Calculated properties

compound	symmetry	experiment	theory	result
LaGdZn$_{2}$As$_{2}$O$_{2}$	P4mm	-	r2SCAN meta-GGA	formation energy from the elements -2.04 eV atom⁻¹
Sr4Cu2O7	P21/c	-	r²SCAN shifted to the HSE06 gap	RI (589 nm, ⊥ bc plane) 2.68; refractive index along the c axis at 589 nm 3.37; n (E ∥ b, λ = 589 nm) 3.47
C$_{9}$H$_{10}$N$_{2}$OS	P2$_{1}$	-	r²SCAN+rVV10 shifted to the HSE06 gap	direct-transition absorption onset at α = 1 × 10⁴ cm⁻¹ 3.62 eV; calculated blueshift of the absorption onset from the bandgap 0.02 eV; direct-transition absorption onset at α = 10 × 10⁴ cm⁻¹ 4.10 eV; direct contribution to the absorption coefficient at 589 nm 0.00 per μm; ideal solar cell efficiency for a 0.5 μm thick absorber with direct absorption only 0.8 %
YSe$_{2}$S	Cmcm	-	r²SCAN+rVV10	bulk modulus B$_{0}$ 60 GPa
Mg$_{4}$Pt$_{2}$InGe	P$\bar{6}$m2	-	r2SCAN meta-GGA	Pt 5d PDOS per atom integrated over occupied states 9.2; occupied Pt 5d band centre relative to E$_{F}$ -3.81 eV; In 5s PDOS per atom integrated over occupied states 1.4; occupied In 5s band centre relative to E$_{F}$ -6.19 eV; In 5p PDOS per atom integrated over occupied states 3.0; occupied In 5p band centre relative to E$_{F}$ -3.09 eV
Mg$_{2}$Rh$_{9}$Ir	P4/mmm	-	r2SCAN meta-GGA	interband ε$_{2}$ at 0.5 eV 181; interband ε$_{2}$ at 0.75 eV 108; interband ε$_{2}$ at 1 eV 84; interband ε$_{2}$ at 1.25 eV 68; interband ε$_{2}$ at 1.5 eV 50; interband ε$_{2}$ at 2 eV 29
C$_{24}$H$_{26}$Cl$_{2}$N$_{4}$O$_{12}$	P2/c	-	r²SCAN+rVV10	stiffness matrix element C$_{44}$ 10.0 GPa; stiffness matrix element C$_{55}$ 23.3 GPa; stiffness matrix element C$_{66}$ 11.5 GPa; stiffness matrix element C$_{15}$ 19.5 GPa; stiffness matrix element C$_{25}$ -1.5 GPa; stiffness matrix element C$_{35}$ 18.1 GPa
NiPdSe3	P21/m	-	r2SCAN meta-GGA	bare intraband plasma frequency ħω_p 1.88 eV; unscreened plasma energy (minimum over polarisation directions) 1.67 eV; lowest plasmon energy ħω_pl 19.56 eV; fraction of incident sunlight absorbed by an opaque specimen 49 %; fraction of daylight transmitted by a 10-nm-thick film 29 %; spectral width of the indefinite-permittivity range 0.00 eV
Y$_{5}$Ge$_{2}$O$_{12}$	C2/m	-	r2SCAN meta-GGA	stiffness matrix element C$_{11}$ 296 GPa; stiffness matrix element C$_{12}$ 129 GPa; stiffness matrix element C$_{13}$ 115 GPa; stiffness matrix element C$_{22}$ 291 GPa; stiffness matrix element C$_{23}$ 94.3 GPa; stiffness matrix element C$_{33}$ 256 GPa
Ti4AlC3	P63/mmc	-	r2SCAN meta-GGA	avg. Im ε$_{inter}$ for λ from 800 to 2500 nm 26
Ba2BiScO5	Cmc21	-	r²SCAN shifted to the HSE06 gap+SOC	RI (long-wavelength limit) 2.16; ε$_{inf}$ 4.68; optical constant n at 589 nm 2.26; optical anisotropy Δn in the long-wavelength limit 0.096; optical anisotropy Δn (589 nm) 0.118; Abbe coefficient 15
Li$_{3}$Cu$_{4}$CoO$_{8}$	C2/m	-	HSE06 hybrid DFT	highest Cu on-site moment magnitude within atom-centered spheres 0.98 μ_B; highest O on-site moment magnitude within atom-centered spheres 0.14 μ_B
K$_{5}$AuO$_{2}$Te	P4/mmm	-	r²SCAN+rVV10 shifted to the HSE06 gap	calculated blueshift of the absorption onset from the bandgap 0.55 eV; direct-transition absorption onset at α = 10 × 10⁴ cm⁻¹ 4.03 eV; direct contribution to the absorption coefficient at 589 nm 0.00 per μm; ideal solar cell efficiency for a 0.5 μm thick absorber with direct absorption only 3.8 %
Ca$_{2}$Mn$_{2}$C$_{3}$	C2/m	-	r2SCAN meta-GGA	Mn 3d PDOS per atom integrated over occupied states 5.8; occupied Mn 3d band centre relative to E$_{F}$ -2.94 eV; C 2p PDOS per atom integrated over occupied states 3.6; occupied C 2p band centre relative to E$_{F}$ -3.56 eV
La$_{4}$ZnTe$_{3}$	Cmmm	-	r²SCAN+rVV10	PDOS(E$_{F}$) of lanthanum 5d orbitals per eV per atom of La 0.69; PDOS(E$_{F}$) of lanthanum 4f orbitals per eV per atom of La 0.094; PDOS(E$_{F}$) of zinc 3d orbitals per eV per atom of Zn 0.009; PDOS(E$_{F}$) of tellurium 5s orbitals per eV per atom of Te 0.005; PDOS(E$_{F}$) of tellurium 5p orbitals per eV per atom of Te 0.071
FeCo$_{8}$	I4/mmm	-	r2SCAN meta-GGA	bare intraband plasma frequency ħω_p 7.15 eV; unscreened plasma energy (minimum over polarisation directions) 7.05 eV; lowest plasmon energy ħω_pl 12.20 eV; localised surface plasmon Q factor (−ε$_{1}$/ε$_{2}$) for 633 nm light 0.40; fraction of incident sunlight absorbed by an opaque specimen 30 %; fraction of daylight transmitted by a 10-nm-thick film 21 %
V5ZnAl4	P4/mmm	-	r2SCAN meta-GGA	density 4.95 g/cm^3
PbNp(PO$_{4}$)$_{2}$	R$\bar{3}$	-	r2SCAN meta-GGA	E_above_hull 18 meV atom⁻¹; cohesive energy per atom 5.66 eV atom⁻¹; density 6.64 g/cm^3; SOC-corrected formation energy -2.572 eV atom⁻¹
LiBeAsO$_{4}$	I$\bar{4}$	-	r2SCAN meta-GGA	calculated E$_{g}$^dir 5.67 eV
silver chromate	Fddd	Ag2CrO4 (Pnma): field gradient asymmetry = 0.28 (for Cr, at 295 K, by nuclear magnetic resonance), quadrupole coupling = 4.1 MHz (for Cr, for ⁵³Cr, at 295 K, by nuclear magnetic resonance)	r2SCAN meta-GGA	electric field gradient V$_{zz}$ at Ag 9.85 ×10²¹ V/m²; EFG asymmetry parameter η at the Ag site 0.79; electric field gradient V$_{zz}$ at Cr 0.49 ×10²¹ V/m²; EFG asymmetry parameter η at the Cr site 0.66; Cr NQCC (absolute value) 1.79 MHz; highest NQR transition frequency for Cr 0.956 MHz
SrLaNiO$_{4}$	Cmcm	-	r²SCAN+U	slope of ln(magnetic moment) vs. ln(volume) 1.35; B 147 GPa
CsCeZnTe$_{3}$	Cmcm	-	r²SCAN+rVV10	first-neighbor distance r(Zn–Te) 2.64 Å; first-neighbor distance r(Ce–Te) 3.15 Å; first-neighbor distance r(Cs–Te) 3.81 Å
Pd$_{8}$ZnSe$_{2}$	Cm	-	r2SCAN meta-GGA	plasma frequency 2.72 eV; RMS Fermi velocity 3.21 ×10⁵ m/s; electrical resistivity times electron MFP 22.8 ×10⁻¹⁶ Ω m²; minimum plasma frequency 2.35 eV; ħω_p (max) 3.22 eV; ρ$_{0λ}$ along the best axis 16.8 ×10⁻¹⁶ Ω m²
LiMn(CO$_{3}$)(SO$_{4}$)	P2$_{1}$	-	r²SCAN+U	n-type DOS effective mass 24 m₀; effective density of states in the conduction band at room temperature 3e+21 cm⁻³; energy separation to the next conduction band of the same spin 0.01 eV; hole effective mass m$_{h}$* 5.8 m₀; m*$_{DOS}$,h 8.0 m₀; VB effective density of states at room temperature 5.6e+20 cm⁻³